Sc₃Ru₃BP₂ (101̄0) (P6̄2m, no. 189), 22.6 Å film
functional: PBEsol
density of states within about 0.2 eV of the Fermi level: 0.350 states/eV per atom

tetragonal CePdAl₃ (100), 8.5 Å film
functional: r²SCAN+D3(BJ)
density of states within about 0.2 eV of the Fermi level: 1.551 states/eV per atom

WRh₃ (001) (Pmmn, no. 59), 9.5 Å film
functional: HSEsol
density of states within about 0.2 eV of the Fermi level: 0.657 states/eV per atom

ZrAgAl, (100)-oriented slab, about 11 Å thick, with Cu for the outermost Ag
functional: HSE06
density of states within about 0.2 eV of the Fermi level: 0.535 states/eV per atom

AgGaS₂ (010) (Pmn2₁, no. 31), 15.8 Å film
functional: PBEsol
density of states within about 0.2 eV of the Fermi level: 0.040 states/eV per atom

Mg₃Au₂Zn₄ (C2/m, no. 12)
functional: r²SCAN+SOC
density of states within about 0.2 eV of the Fermi level: 0.312 states/eV per atom

MgSc₃In (001) (Cmcm, no. 63), 9.3 Å film
functional: r2SCAN
density of states within about 0.2 eV of the Fermi level: 1.154 states/eV per atom

TiCoAl (I4mm), (100) surface, 7.0 Å film
functional: PBEsol
density of states within about 0.2 eV of the Fermi level: 0.931 states/eV per atom

TiMoN (I4₁md, no. 109)
functional: r2SCAN
density of states within about 0.2 eV of the Fermi level: 0.692 states/eV per atom

LaZrPd₂, (110)-oriented slab, about 7 Å thick (on the ordered crystal's own axes), with Lu for the outermost La
functional: PBEsol
remark: doubtful
density of states within about 0.2 eV of the Fermi level: 0.825 states/eV per atom

LaPtPdGa₂ (100) (P4/nmm, no. 129), 4.3 Å film
functional: PBEsol
remark: doubtful
density of states within about 0.2 eV of the Fermi level: 0.587 states/eV per atom

MgNi₂Al (Fm3̄m, no. 225)
functional: BLYP
density of states within about 0.2 eV of the Fermi level: 0.532 states/eV per atom
mean Fermi velocity: 6.162 10⁵ m/s

Zr2ZnSi (Amm2), (010) surface, 9.5 Å film
functional: HSE06
density of states within about 0.2 eV of the Fermi level: 0.547 states/eV per atom

Ta4FeCo (I422), (100) surface, 6.0 Å film
functional: vdW-DF2
density of states within about 0.2 eV of the Fermi level: 1.191 states/eV per atom

HfNi₈ (110) (I4/mmm, no. 139), 10.7 Å film
functional: r2SCAN
density of states within about 0.2 eV of the Fermi level: 1.048 states/eV per atom
spin polarisation near the Fermi level: -71.33 %
largest spin moment on one atom: 0.515 μB

Y4Rh2Au (R-3m)
functional: r²SCAN+SOC
density of states within about 0.2 eV of the Fermi level: 0.560 states/eV per atom

SrCoSi (P4/nmm), (100) surface, 3.9 Å film
functional: PBEsol
density of states within about 0.2 eV of the Fermi level: 0.784 states/eV per atom

IrCo₃Ni₂ (112̄0) (P3m1, no. 156), 3.8 Å film
functional: HSE06
density of states within about 0.2 eV of the Fermi level: 0.222 states/eV per atom
spin polarisation near the Fermi level: 23.69 %

Ba₂SrAg (010) (Pnma, no. 62), 11.1 Å film
functional: r²SCAN+rVV10
density of states within about 0.2 eV of the Fermi level: 1.402 states/eV per atom

CrRh2 (Cmcm), (010) surface, 20.5 Å film
functional: LDA
density of states within about 0.2 eV of the Fermi level: 1.140 states/eV per atom

Zr3GeO (Cmcm), (110) surface, 13.4 Å film
functional: vdW-DF2
density of states within about 0.2 eV of the Fermi level: 0.691 states/eV per atom

MoNi₂ (112̄0) (P6/mmm, no. 191), 10.1 Å film
functional: HSE06
density of states within about 0.2 eV of the Fermi level: 0.808 states/eV per atom

Mn₂PtPd (Pmmm, no. 47)
functional: BLYP
remark: not the ground state
density of states within about 0.2 eV of the Fermi level: 0.585 states/eV per atom
mean Fermi velocity: 4.556 10⁵ m/s
spin polarisation near the Fermi level: -45.16 %
largest spin moment on one atom: 3.757 μB
experiment: Mn2PtPd (L1_0 (CuAu-I type), Pt/Pd disordered, P4/mmm): ordered moment = 4.093 μB (for Mn, 296 K, neutron powder diffraction)

FeCoNi (Pnma), (001) surface, 11.2 Å film
functional: r2SCAN
density of states within about 0.2 eV of the Fermi level: 0.566 states/eV per atom